First-principles data

Compound; Symmetry; System; Functional; Remark; Volume [Å^3/atom]; lab value
Na2PtH6; Fm-3m; +3% biaxial strain in the (001) plane; rVV10; -; 11.1; -
SiGe; C2/c; at 1 GPa; Tersoff (force field); -; 21.0; -
cobalt aluminide (CoAl); R-3m; C2/m order; MACE-MPA-0 (machine-learned potential); -; 12.2; -
PbSi4CGe4; Imm2; +2% biaxial strain in the (001) plane; DFT (r2SCAN); -; 21.0; -
HfSiC2; P3m1; -; MACE-MPA-0 (machine-learned potential); doubtful: it relaxed to a cell whose proportions differ from the given one's by over 8%; 13.0; -
GaSr6N5; P63/mcm; -; DFT (PBE); -; 21.2; volume 20.85 Å³/atom (173 K, diffraction)
Ti3TaSi4; Pmmm; +4.5% biaxial strain in the (001) plane; DFT (PBEsol); -; 15.1; -
ZrTaF6; Fm-3m; -; PBE+U; -; 18.1; -
Sn3CdS2Se2; R-3m; -1% biaxial strain in the (0001) plane; DFT-LDA; -; 23.0; -
cadmium oxide (CdO); Fm-3m; -; DFT (PBE); -; 13.7; volume 12.95 Å³/atom (diffraction)
B1 silicon carbide; -; -; rSCAN; -; 8.2; SiC (R3m): volume 10.33 Å³/atom (diffraction)
AgAuCd2; Fm-3m; -; DFT-LDA; -; 17.5; volume 18.35 Å³/atom (diffraction)
Zr2BaSrO6; P4/mmm; -; SevenNet-0 (machine-learned potential); -; 15.1; -
KCsBr2; P-3m1; -0.75% biaxial strain in the (0001) plane; DFT (r2SCAN); -; 41.6; -
Cd2NF; R-3m; -; RPBE; -; 15.9; -
Hf2PbBaO6; P4/mmm; -3% biaxial strain in the (001) plane; MACE-MPA-0 (machine-learned potential); -; 14.0; -
A15 AlMo3; -; +1.2% biaxial strain in the (001) plane; DFT (PBEsol); -; 15.2; -
MnSm2SrO5; P4/mbm; -; PBE+U; -; 14.1; -
Mn2CrS3; C2/m; -; DFT (PBEsol); -; 13.4; -
RuZrN2; R-3m; -; optB88-vdW; -; 10.7; -
Hf3NbN4; C2/m; +2.4% biaxial strain in the (010) plane; DFT (PBE); -; 12.0; -
SnTiBa2O6; P4/mmm; -; DFT-LDA; -; 13.0; -
CuTa; C2/m; -0.5% uniaxial strain along [100]; PET-OMat-S (machine-learned potential); -; 15.4; -
Al2CoMn; P4/mmm; +2.4% biaxial strain in the (110) plane; DFT (PBEsol); -; 12.1; -